First-principles data

When NaCl-type BaSe (uniaxial strain ε = -1% along [110]) is calculated with PBEsol+SOC, the computed smallest direct gap is 1.784 eV. Experimentally, unstrained BaSe (NaCl type, Fm-3m) has a smallest direct gap of 3.66 eV (single crystal, 2 K, direct gap at X point). When Ti2Sn [P63/mmc] is calculated with GGA-PBEsol, the volume is 17.7 Å³ per atom. In experiments on Ti2Sn (P63/mmc), the volume is 17.81 Å³/atom (diffraction). We ran PET-OMAD-S (machine-learned potential) on SrSn3Te4 [Pm-3m] and found that its shear modulus (Hill average) is 21.33 GPa, its Young's modulus (Hill average) is 54.67 GPa, its highest zone-centre vibration of the computed cell is 159.4 cm⁻¹, its energy of mixing from SnTe and SrTe in the Fm-3m structure is 21.99 meV/atom, its Poisson's ratio (Hill average) is 0.281 and its longitudinal speed of sound in a polycrystal is 3.392 km/s. When ZnTeO4 [P2/c] is calculated with GGA-PBEsol, the shear modulus (Hill average) is 61.56 GPa, the Young's modulus (Hill average) is 161.2 GPa, the Poisson's ratio (Hill average) is 0.309, the longitudinal speed of sound in a polycrystal is 5.928 km/s and the transverse speed of sound in a polycrystal is 3.117 km/s. When hexagonal diamond Si [P63/mmc] (applied [1-100]–[11-20] shear of +1.5%) is calculated with WC, the energy relative to the unstrained cell is 0.923 meV/atom and the shear stress is 0.963 GPa. We ran BLYP on ScAlN2 [C2/m] and found that its volume is 12.2 Å³ per atom. We ran PBEsol on HSE06 bands + SOC on B3N2P [I-4m2] and found that its electron mobility at 300 K (mean over directions) is 492.5 cm²/(V s), its electron mobility at 300 K (in the basal plane) is 449.5 cm²/(V s), its electron mobility at 300 K (along c) is 578.6 cm²/(V s), its electron mobility at 300 K (in the strained plane, on average) is 514.0 cm²/(V s), its electron mobility at 300 K (normal to the strained plane) is 449.5 cm²/(V s) and its hole mobility at 300 K (along c) is 38.06 cm²/(V s). When IrAl3 [P63/mmc] (biaxially strained by -1.5% in the (0001) plane) is calculated with SevenNet-l3i5 (machine-learned potential), the volume is 15.4 Å³ per atom. We ran HSE06@PBE on BAlP2 [P-4m2] and found that its computed band gap is 1.36 eV. We ran PET-OMAD-S (machine-learned potential) on ordered Zr0.75Ti0.25N [Pm-3m] and found that its transverse speed of sound in a polycrystal is 4.409 km/s and its elastic Debye temperature is 651.4 K. When hexagonal CdTe is calculated with GGA-PBE (remark: doubtful: it includes the strain energy of another functional's geometry), the energy relative to the zinc blende structure is 4.13 meV/atom. We ran RPBE+SOC on VN [P-6m2] (at the lattice parameters of TaN) and found that its mean Fermi velocity is 1.932 10⁵ m/s. We ran PBEsol+D3(BJ) on β-Mg2Si and found that its volume is 20.7 Å³ per atom. As measured, it has a volume of 21.22 Å³/atom (diffraction). When rock-salt CaO [Fm-3m] (uniaxial strain ε = +1.6% along [111]) is calculated with rigid-ion Morse (force field), the energy relative to the unstrained cell is 1.342 meV/atom and the uniaxial stress, positive in tension is 2.012 GPa. We ran PET-OMat-S (machine-learned potential) on Cs2SeCl6 [Fm-3m] and found that its volume is 33.6 Å³ per atom. In the lab, it shows a volume of 30.00 Å³/atom (diffraction). When xenotime-type LuAsO4 is calculated with DFT-LDA, the computed band gap is 3.77 eV.